crystal, symmetry, case, expt., functional, remark, result
BaCaGa, P4/nmm, "neutral Ca-on-Ba antisite, 24-atom cell", -, PBEsol, -, density of states within about 0.4 eV of the Fermi energy 1.221 states/eV per atom
scandium(III) selenide, P-3m1, -, -, PET-OMAD-S+D3(BJ) (machine-learned potential), -, Voigt–Reuss–Hill shear modulus 21.92 GPa; Hill Young's modulus EH 57.04 GPa; c11 103.4 GPa; c12 25.80 GPa; c13 24.55 GPa; c33 77.98 GPa
CaAu₆Zn₆, P6/mmm, "neutral nitrogen at an interstitial site (Nᵢ), 39-atom simulation cell, with respect to the elemental phases", -, PBEsol, doubtful, E_form 2.1 eV
La₃Pd₂NiSn₃ (10-10) surface, P-62m, 6.6 Å thick layer, -, r2SCAN+rVV10, -, density of states within about 0.2 eV of the Fermi energy 0.736 states/eV per atom
Y₃Ru₃Ga₈, C2/m, "copper-for-ruthenium substitution (CuRu) (4-fold site), substituted fraction x = 1/6", -, r²SCAN, -, cell length a 13.15 Å; b-axis length 9.586 Å; lattice constant c 4.180 Å; mean distance between the dopant and its 4 nearest neighbours 2.543 Å; ΔV_atom/V_atom -0.815 %
TaMn₂Si (110) surface, Fm-3m, 8.2 Å thick layer, -, PBEsol, -, net magnetization 0.5 μ_B/atom
Ba₂CdBi₂, Cmc2₁, -, -, r²SCAN, -, mean atomic volume 40 Å³/atom
Ta₆WMo₅, C2/m, "hafnium-for-molybdenum substitution (HfMo) (site 3 of 3), substituted fraction x = 1/10", -, PBEsol, -, ΔE_sub 0.9 eV
In₃Al₄As₇, Cm, "phosphorus-for-arsenic substitution (PAs) (site 1 of 7), substituted fraction x = 1/21", -, HSEsol, -, computed largest Eg near the Fermi energy 1.388 eV; computed energy gap between occupied and unoccupied states 1.388 eV
BaMg₂AgGa (100) surface, I4mm, 9.3 Å thick layer, -, PBEsol, -, workfunction 3.2 eV
Co₂PtNi₃ (010) surface, Amm2, 6.4 Å thick layer, -, HSEsol, -, computed band gap 0.0 eV
TiTa₂Ge₂, P4/mbm, -, -, HSEsol, -, density of states within about 0.2 eV of the Fermi energy 0.229 states/eV per atom
alpha′-CoFe, -, "beryllium-for-cobalt substitution (BeCo), substituted fraction x = 1/16", -, PBEsol, -, density of states within about 0.4 eV of the Fermi energy 0.902 states/eV per atom; spin polarization near the Fermi level -64.73 %; net spin magnetic moment per cell 68.14 Bohr magnetons; maximum local spin moment 2.665 Bohr magnetons
GdP5, P21/m, "(001) surface, 10.4 Å film", -, r²SCAN, doubtful: the cell's symmetry or starting geometry may have kept it from a lower structure, workfunction 3.8 eV
indium monotelluride, R-3m, -, InTe (Fm-3m): volume 29.22 Å³/atom (diffraction), r2SCAN+D3(BJ), -, mean atomic volume 36 Å³/atom
Co₂Ni₃Al₂ (100) surface, C2/m, 3.7 Å thick layer, -, HISS, doubtful: it includes the strain energy of another functional's geometry, surface energy 1.9 J m-2
Hf₂Ni₂Zn₃ (001) surface, C2/m, 11.6 Å thick layer, -, PBEsol, -, density of states within about 0.2 eV of the Fermi energy 0.603 states/eV per atom
K₂NiBr₅, P4/mmm, "chlorine-for-bromine substitution (ClBr) (5-fold site), substituted fraction x = 1/20", -, HISS, "doubtful: the cells may differ in a second way, such as a distortion that only some of them made, so their differences needn't come from the stated change", net spin magnetic moment per cell 4 Bohr magnetons; maximum local spin moment 1.582 Bohr magnetons
WNi₇, P-6m2, "neutral vacant nickel site (VNi) (site 3 of 3), supercell of 24 atoms", -, r²SCAN, -, average outward breathing displacement of the defect's nearest neighbours -0.028 Å; maximum host-atom displacement 0.060 Å
cadmium oxide (10-10) surface, P6₃/m, 19.7 Å thick layer, "CdO (Fm-3m): mean surface energy 0.5 J/m² (rough surface enthalpy from heat of dissolution of powder, heat of solution calorimetry)", TM, doubtful: it includes the strain energy of another functional's geometry, surface energy 0.9 J m-2
Ti₈AlSb₂ (110) surface, C2/m, 11.8 Å thick layer, -, r²SCAN, -, density of states within about 0.2 eV of the Fermi energy 1.115 states/eV per atom
A15 niobium-germanium, -, "iridium-for-germanium substitution (IrGe), 25% Ir substitution", -, PBEsol+DMFT, -, maximum PM-phase persistent d-shell moment 0.126 Bohr magnetons; largest instantaneous d-shell magnetic moment 1.731 Bohr magnetons
γ′-trinickel aluminide (311) surface, -, 5.3 Å thick layer, -, vdW-DF2, -, net magnetization 0.2 μ_B/atom
La₂Ru₃Ni, R-3m, "hafnium-for-lanthanum substitution (HfLa), substituted fraction x = 1/8", -, r²SCAN, -, ΔE_sub -0.1 eV
Ba2SrCaSe4, P2/m, -, -, r2SCAN+D3(BJ)-ATM, -, computed largest Eg near the Fermi energy 2.352 eV; computed energy gap between occupied and unoccupied states 2.352 eV
Mn6CN2, P-31m, "(11-20) surface, 9.4 Å film", -, HSE06, -, computed band gap 0.0 eV
TiCuAg₃Al, Amm2, -, -, LAK, doubtful: it includes the strain energy of another functional's geometry, formation energy per atom 0.1 eV atom⁻¹
Y₃RhNi (010) surface, P2₁/m, 3.9 Å thick layer, -, PBEsol, -, computed band gap 0.0 eV
Sc₂Pt₄AlGe, Amm2, -, -, rev-vdW-DF2, -, density of states within about 0.4 eV of the Fermi energy 0.323 states/eV per atom
CsRb₄F₅ (100) surface, C2/m, 5.8 Å thick layer, -, r²SCAN, -, EA 0.9 eV
ZrS2, R-3m, "sheet, 3 layers", "bulk ZrS2 (1T, P-3m1): band gap 1.68 eV", HISS, -, computed band gap 2.3 eV
LaCrP₂O₈, P-3, "tin-for-phosphorus substitution (SnP), substituted fraction x = 1/6", -, r2SCAN+rVV10, -, ΔE_sub 6.6 eV